Calculated properties

| Compound | Symmetry | System | Method | Result | experiment |
|---|---|---|---|---|---|
| cubic BaF2 | Fm-3m | - | GGA-PBE | unit-cell parameter a 6.272 angstrom | a = 6.2 Å |
| KCl | Pm-3m, no. 221 | - | DFT-LDA | unit-cell parameter a 3.640 angstrom; density 2.566 g cm⁻³; mean nearest-neighbour distance 3.152 angstrom; avg. distance from K to its 8 NNs 3.152 angstrom | KCl (sylvite, Fm-3m): density = 1.988 g/cm³ (298 K) |
| Sc5AlN6 | C2/m, no. 12 | C_N (next to 6 Sc), site fraction 1/12 | GGA-PBE | unit-cell parameter a 16.42 angstrom; unit-cell edge length b 3.154 angstrom; unit-cell edge length c 5.479 angstrom; mean distance between the dopant and its 6 nearest neighbours 2.267 angstrom; volume change per atom 0.940 % | - |
| hexagonal diamond Sn | - | As_Sn, As doping level: 25% | DFT-LDA | unit-cell parameter a 4.620 angstrom; unit-cell edge length c 6.775 angstrom; mean distance between the dopant and its 4 nearest neighbours 2.694 angstrom; volume change per atom -7.212 % | - |
| Al4P3As | R3m | Sn substituting for As, 1 in 4 | GGA-PBE | unit-cell parameter a 3.936 angstrom; unit-cell edge length c 39.09 angstrom; mean distance between the dopant and its 4 nearest neighbours 2.599 angstrom; volume change per atom 1.656 % | - |
| HfZrO4 | I41/a | - | GGA-PBE | unit-cell parameter a 5.108 angstrom; unit-cell edge length c 10.52 angstrom; density 8.074 g cm⁻³; mean nearest-neighbour distance 2.074 angstrom; minimum nearest-neighbour distance 2.073 angstrom | - |
| Sr2HfTiO6 | I4/m, no. 87 | In_Ti, site fraction 1/4 | GGA-PBEsol | unit-cell parameter a 5.671 angstrom; unit-cell edge length c 8.023 angstrom; mean distance between the dopant and its 6 nearest neighbours 2.103 angstrom; volume change per atom 2.244 % | - |
| stannite CuZn2GaSe4 | I-42m, no. 121 | Mg_Cu, site fraction 1/4 | GGA-PBEsol | unit-cell parameter a 5.667 angstrom; unit-cell edge length c 11.27 angstrom; mean distance between the dopant and its 4 nearest neighbours 2.560 angstrom; volume change per atom 2.967 % | - |